Simulation summary

vdW-DF-C09 predicts that YH₂F in P4/mmm (remark: doubtful) has a harmonic mean of the directional hole effective masses of 0.674 m0.
DFT (r2SCAN) gives Ba₂HfRuO₆ in Fm-3m (+0.75% uniaxial strain along [001]) a theoretical density of 7.912 g cm⁻³, an average distance from each atom to its closest neighbor of 2.192 angstrom, a shortest bond length from Hf to its first coordination sphere of 2.067 angstrom, a maximum distance from Hf to its first-shell neighbors of 2.084 angstrom and an average lateral strain of -0.164 %.
DFT (PBE) gives TiTaN₂ in P4/mmm a DOS near E_F (about ±0.2 eV) of 0.469 states/eV per atom.
HSE06@PBE gives a 2D sheet of PbSe an ionization potential of 4.59 eV.
DFT (r2SCAN) predicts that ordered In₀.₁₂₅Ga₀.₃₇₅Al₀.₅N in Cm (+1.5% uniaxial strain along [001]) has a volume of 11.5 Å3/atom.
DFT (PBEsol) gives LuNbO₂ in R-3m a volume of 11.5 Å3/atom.
PBEsol+D3(BJ) gives a 2D sheet of InS a conduction band minimum below the vacuum level of 4.61 eV.
DFT (PBEsol) gives trigonal Te in P3121 (remark: doubtful) a Hill shear modulus of 24.18 GPa, a Hill Young's modulus E_H of 59.68 GPa, a C11 of 55.22 GPa, a C12 of 13.22 GPa, a C13 of 34.33 GPa and a C33 of 90.46 GPa. When it is measured, the shear modulus is 16 GPa (trigonal), the Young's modulus is 41 GPa, the C11 is 32.7 GPa (single crystal, 295 K, sound velocity), the C12 is 8.45 GPa (single crystal), the C13 is 25 GPa (trigonal, single crystal) and the C33 is 72.2 GPa (trigonal, single crystal).
DFT (PBEsol) predicts that NbO₂ in C2/m (+1.2% biaxial strain in the (100) plane) has a volume of 13.4 Å3/atom. Experiment gives unstrained NbO2 (I41/a) a volume of 11.69 Å³/atom (diffraction).
DFT (PBE) predicts that SnGe in I-4m2 has a DOS near E_F (about ±0.2 eV) of 0.467 states/eV per atom and a ⟨v_F⟩ of 11.99 10⁵ m/s.
PET-OMAD-S (machine-learned potential) gives ZrTaC₂ in Pmm2 a volume of 12.2 Å3/atom.
DFT (PBE) predicts that Sr₂AgO₆I in Fm-3m (remark: doubtful) has a Hill shear modulus of 12.63 GPa, a Hill Young's modulus E_H of 36.23 GPa, a C11 of 130.8 GPa, a C12 of 73.31 GPa, a C44 of 6.74 GPa and a ν_H of 0.435.
SevenNet-l3i5 (machine-learned potential) gives NbCu in R-3m a lowest ω_opt(Γ) (< 0 if imaginary) of 91.43 cm⁻¹.
DFT (PBEsol) gives rutile NiF₂ in P4₂/mnm (remark: not the ground state) a calculated energy band gap of 0.47 eV. In experiments on it, the band gap is 9.0 eV.
HSE06@PBE predicts that HfGe₃O₈ in Cmmm (-3.6% biaxial strain in the (001) plane, other dimensions held) has a calculated E_g^dir of 4.588 eV.
CHGNet 0.3.0 (machine-learned potential) predicts that CoCu in P-6m2 (+2% uniaxial strain along [11-20]) has a strain energy per atom of 1.215 meV/atom and a σ (uniaxial, tension positive) of 1.776 GPa.
MACE-MPA-0 (machine-learned potential) predicts that KBa₄Sb₃O in I4/mcm (+1% uniaxial strain along [001]) has a strain energy per atom of 0.454 meV/atom and a σ (uniaxial, tension positive) of 0.400 GPa.
DFT (PBE) predicts that SrAuSi₃ in I4mm has an E_f of -0.37 eV per atom.
PBEsol+D3(BJ) predicts that Cd₃In₂Ge₃C₂ in P-6m2 (at 3 GPa) has a DOS near E_F (about ±0.2 eV) of 0.403 states/eV per atom.
DFT (PBE) predicts that Mg₂AsBr in R-3m has a volume of 23.3 Å3/atom.
PBEsol+D3 gives Li₂Be₂CTe in P4mm (at 5 GPa) a DOS near E_F (about ±0.2 eV) of 0.155 states/eV per atom.
DFT (PBEsol) predicts that Cs6ZnSnS6 in Cm has a unit-cell parameter a of 9.154 angstrom, a b-axis lattice constant of 13.68 angstrom, a c of 8.175 angstrom, a theoretical density of 3.929 g cm⁻³, an average distance from each atom to its closest neighbor of 2.778 angstrom and a conventional-cell β of 104.2 °.
GFN1-xTB (tight binding) predicts that ordered Ge₀.₉Si₀.₁ in I-4m2 (+2.4% biaxial strain in the (001) plane, other dimensions held) has a strain energy per atom of 12.71 meV/atom and an average in-plane normal stress (+ tensile, − compressive) of 3.287 GPa.
MACE-MPA-0+D3(BJ) (machine-learned potential) gives MoSSe in P-6m2 (-1% uniaxial strain along [11-20]) a volume of 18.8 Å3/atom.